SevenNet-l3i5 (machine-learned potential) gives NbInBa₂O₆ in P4/mmm, No. 123 an elastic constant C44 of 66.30 GPa, a Poisson's ratio (Hill average) of 0.260, a longitudinal speed of sound in a polycrystal of 5.947 km/s, a transverse speed of sound in a polycrystal of 3.386 km/s and an elastic Debye temperature of 454.0 K.

When InAs (F-43m) is measured, the band gap is 0.36 eV (cubic, 300 K). PBEsol0 predicts that zinc-blende InAs has a theoretical band gap of 0.7 eV.

PBE gives Zr₂PbCaO₆ in P4/mmm, No. 123 (remark: without LO-TO splitting) a highest zone-center phonon of 758 cm-1.

PBE0@PBE gives W3MoS4Se4 in Cm (-0.8% biaxial strain in the (100) plane) a theoretical smallest direct gap of 2.430 eV.

PBE+U predicts that CrInF₅ in Cmcm, No. 63 has a lattice constant a of 4.061 Å, a lattice constant b of 10.64 Å and a lattice constant c of 10.25 Å.

Experimentally, TaYO4 (phase not stated) has a density of 7.5 g/cm³ (Nb-activated phosphor). PBE gives TaYO₄ in I4₁md, No. 109 a density of 6.867 g/cm³, a mean distance to the nearest neighbour of 2.019 Å, a lattice constant a of 6.971 Å, a lattice constant c of 6.645 Å and a mean distance from the Y site to its 6 nearest neighbours of 2.252 Å.

PBEsol gives Ta₃CN₂ in Pmm2, No. 25 a lattice constant a of 2.913 Å, a lattice constant b of 9.001 Å, a lattice constant c of 5.254 Å, a density of 14.05 g/cm³, a mean distance to the nearest neighbour of 2.087 Å and a shortest distance from N to its first shell of neighbours of 2.035 Å.

PBE+D3(BJ) predicts that RbPb2I5 in I4/mcm has a hole mass (harmonic mean over directions) of 0.930 m_e, a shear modulus (Hill average) of 10.21 GPa, a Young's modulus (Hill average) of 25.49 GPa, an elastic constant C11 of 31.57 GPa and an elastic constant C12 of 17.39 GPa.

Experimentally, unstrained SiC (alpha, wurtzite, P63mc) has an electron mass of 0.6 m_e (300 K). GFN1-xTB (tight binding) gives 27R-SiC in R3m, No. 160 (-1.6% uniaxial strain along [11-20]) an electron effective mass of 0.57 m_e.

PBE gives SnGe in C2/m, No. 12 (+1.5% biaxial strain in the (010) plane) a density of states within about 0.2 eV of the Fermi level of 0.477 states/eV per atom, an energy relative to the unstrained cell of 3.984 meV/atom and a mean in-plane stress, positive in tension of 1.760 GPa.

PET-OMat-S (machine-learned potential) predicts that Fe9CoPtPd in Pm (+1.6% uniaxial strain along [001]) has a volume of 13 Å³/atom.

PBEsol gives SrSiCO in P3m1 (remark: doubtful) a mean Fermi velocity of 1.659 10⁵ m/s.

PBE gives PbSrBa₂O in P4/mmm, No. 123 (+3.6% biaxial strain in the (001) plane, other dimensions held) a lowest optical phonon at the zone centre (negative if imaginary) of 29.81 cm⁻¹.

PBEsol predicts that Mg₄HgS₅ in R3m, No. 160 has an elastic Debye temperature of 270.3 K.

PBEsol gives a two-dimensional structure of TaS₂ (+2% biaxial strain in its plane) a lowest optical phonon at the zone centre (negative if imaginary) of 217.4 cm⁻¹.

PET-OMat-S (machine-learned potential) gives ZnMgO₂ in R3m, No. 160 (-1.2% uniaxial strain along [11-20]) an energy relative to the unstrained cell of 0.730 meV/atom and a uniaxial stress, positive in tension of -1.589 GPa.

PET-OMat-S (machine-learned potential) predicts that NiCoFe₂ in Pmmm, No. 47 (-2% biaxial strain in the (001) plane) has an energy relative to the unstrained cell of 12.39 meV/atom and a mean in-plane stress, positive in tension of -10.30 GPa.

PBEsol gives AlB₃As₄ in P4̄3m, No. 215 a hole mass (harmonic mean over directions) of 0.222 m_e.

Measurements on unstrained HfB2 (P6/mmm) find a band gap of 0 eV (a metal, no gap). SCAN gives AlB2-type HfB2 in P6/mmm (+1.6% uniaxial strain along [0001]) a theoretical band gap of 0.0 eV.

PBEsol predicts that InLi₃ in Fm3̄m, No. 225 has a density of 3.179 g/cm³.

r2SCAN predicts that SnSi3 in P3m1 (+3.6% uniaxial strain along [1-100]) has a volume of 24 Å³/atom.

PBEsol gives HgMgS₂ in P4̄m2, No. 115 (remark: doubtful) a mean electronic relative permittivity of 6.443 and a long-wavelength refractive index (mean over directions) of 2.538.

LAK gives KNbO3 in Pm-3m (+2% biaxial strain in the (001) plane) an energy relative to the unstrained cell of 12.77 meV/atom and a mean in-plane stress, positive in tension of 8.082 GPa.

As measured, ZnO (P63mc) has a volume of 11.90 Å³/atom (293 K, diffraction). vdW-DF-C09 predicts that wurtzite ZnO has a volume of 12 Å³/atom.